Ba2MgB6O12 in R-3, No. 148
functional: vdW-DF2
computed Eg: 5.27 eV
measured: optical gap 6.97 eV (single crystal, UV transmission cut-off)

beta-tin selenide, (010) biaxial strain, ε = +1.5%
functional: GW (G0W0 from PBE)
computed Eg: 0.66 eV
measured: unstrained SnSe (orthorhombic distorted rock salt): band gap 0.9 eV (300 K, indirect)

InGa2AlSb4 in R3m, No. 160
functional: r²SCAN+rVV10
computed Eg: 0.21 eV

WCo2 in P-3m1, No. 164, with the lattice vectors of WMo2
functional: LDA
computed Eg: 0.00 eV

SnZrO3 in R3m, No. 160, (0001) biaxial strain, ε = -0.5%
functional: r2SCAN
computed Eg: 3.21 eV

AgLiTaNbO6 in R3, No. 146, -2% uniaxial deformation along [0001]
functional: PBE0@PBE
computed Eg: 4.99 eV

Li6SbBi in R-3m, -0.5% biaxial strain in the (0001) plane
functional: HSE06@PBE
computed Eg: 0.97 eV

Hg2Zn5S6Se in R3m, No. 160
functional: WC
remark: doubtful: the gap is so narrow that the bands may be crossed or inverted
computed Eg: 0.10 eV